DFT results

- ordered Ge0.5Si0.5C in P3m1, No. 156, ordered, space group P3m1, 25% unlike pairs: DFT-PBEsol average volume per atom 11 Å³/atom
- Fe4O3F5 in Amm2, -0.75% uniaxial strain along [010]: SevenNet-l3i5 (machine-learned potential) energy relative to the unstrained structure 0.264 meV per atom, σ_uniaxial (tensile > 0) -0.989 GPa
- Nb5MoC3N3 in P3m1, No. 156, +0.75% equibiaxial strain in (0001): DFT-PBE average volume per atom 11 Å³/atom
- AuCuSn2 in P-31m, No. 162: DFT-PBE (remark: doubtful: it includes the strain energy of another functional's geometry) formation energy from the elements -0.1 eV atom⁻¹
- ordered Sn0.125Si0.375Ge0.5 in P-43m, No. 215, +1% equibiaxial strain in (001): DFT-PBEsol energy relative to the unstrained structure 1.702 meV per atom, average in-plane stress (tensile positive) 1.241 GPa
- Ta2TiVC4 in P2/m, +2% biaxial strain in the (001) plane: MACE-MPA-0 (machine-learned potential) average volume per atom 11 Å³/atom
- Mg2SSe in P3m1: DFT-r2SCAN hole conductivity effective mass (directional harmonic mean) 0.838 m0
- Pb2BiNbO6 in Amm2, No. 38, -3% equibiaxial strain in (010): MACE-MPA-0 (machine-learned potential) average volume per atom 17 Å³/atom
- ordered Zr0.5Ti0.5O2 in P-3m1, No. 164: HSE03 calculated band gap Eg 4.8 eV; vs measured: Zr0.5Ti0.5O2 (alloy, Pbcn): band gap = 3.65 eV (diffuse reflectance at room temperature)
- Sc5InN6 in P4/mmm, No. 123: DFT-PBEsol G_VRH 146.5 GPa, E_Hill 355.1 GPa, C11 417.0 GPa, C12 92.33 GPa, C13 114.8 GPa, C33 374.5 GPa
- IrCu3 in Pmm2, No. 25: BLYP calculated band gap Eg 0.0 eV
- Rh in Fm-3m, No. 225, under an applied pressure of 6 GPa: DFT-PBEsol average volume per atom 13 Å³/atom; vs measured: Rh (Fm-3m) at ambient pressure: volume = 13.75 Å³/atom (diffraction)
- MoRu4 in P-6m2, No. 187, +2% biaxial strain in (0001), no Poisson relaxation: DFT-PBEsol DOS near EF (about ±0.2 eV) 0.977 states/eV per atom, energy relative to the unstrained structure 24.25 meV per atom, average in-plane stress (tensile positive) 13.71 GPa
- Nb3Te4 in P6_3/m, No. 176, uniaxial ε_[1-100] = -3%, ε⊥ = 0: DFT-r2SCAN calculated band gap Eg 0.0 eV; vs measured: unstrained Nb3Te4 (Nb3Te4 type, P63/m): band gap = 0 eV (a metal, no gap)
- YMg4In in F-43m: DFT (LDA) formation energy from the elements 0.0 eV atom⁻¹
- HfVS4 in P-3m1, No. 164, -3.6% equibiaxial strain in (0001): rev-vdW-DF2 a 3.327 Å, c 11.56 Å, ρ 5.362 g/cm3, mean distance to the closest neighbouring atom 2.433 Å, distance from sulfur to the closest atom in its first coordination shell 2.379 Å, longest S bond length in the first coordination shell 2.487 Å